Calculated properties

| compound | symmetry | case | method | remark | top zone-centre optical mode [1/cm] | measured |
|---|---|---|---|---|---|---|
| AlSb | F-43m, #216 | - | HSE06 hybrid DFT | without LO-TO splitting | 320 | highest zone-centre phonon = 319 cm⁻¹ (infrared reststrahlen reflectivity) |
| AlCoMn2 | F-43m, #216 | sheared by +4.5% between the [110] and [001] axes | CHGNet 0.3.0 (machine-learned potential) | without LO-TO splitting | 316 | - |
| ordered Ba0.5Sr0.5ZnIn | P-3m1, #164 | - | SG4 | without LO-TO splitting | 153 | - |
| ZnCu2SiS2Se2 | C2, #5 | - | HSE06 hybrid DFT | without LO-TO splitting | 496 | - |
| V3Ta2Ge | R-3m, #166 | - | MACE-MPA-0 (machine-learned potential) | without LO-TO splitting | 290 | - |
| Ga2Ti4VTa | I4/mmm, #139 | - | DFT (PBEsol) | without LO-TO splitting | 279 | - |
| La4Co2Zn2BC | I4/mmm | - | r2SCAN meta-GGA | without LO-TO splitting | 763 | - |
| In3BN2P2 | P-4m2, #115 | biaxial ε∥ = -1.5%, (001) plane | r2SCAN meta-GGA | without LO-TO splitting | 655 | - |
| Mn2YSi2 | I4/mmm, #139 | - | r2SCAN meta-GGA | doubtful; without LO-TO splitting | 370 | - |
| NbAl3 | Pm-3m | - | DFT (PBEsol) | without LO-TO splitting | 345 | - |
| SnHgAs2 | I-42d, #122 | - | DFT-LDA | without LO-TO splitting | 225 | - |
| NbAlO4 | Pnc2, #30 | - | DFT (PBEsol) | without LO-TO splitting | 865 | - |
| SnGaSb | P-3m1, #164 | - | MACE-MPA-0 (machine-learned potential) | without LO-TO splitting | 204 | - |
| HfZr2TiO8 | Pm | +3% biaxial strain in the (001) plane, other dimensions held | r2SCAN meta-GGA | without LO-TO splitting | 890 | - |
| SnPbTe2 | R3m, #160 | - | revPBE0 | without LO-TO splitting | 142 | Pb0.5Sn0.5Te (alloy, cubic rocksalt, Fm-3m): highest zone-centre phonon = 41.13 cm⁻¹ (300 K, inelastic neutron scattering) |
| AuLa2LiO2Te2 | P-4m2, #115 | - | DFT (PBEsol) | without LO-TO splitting | 402 | - |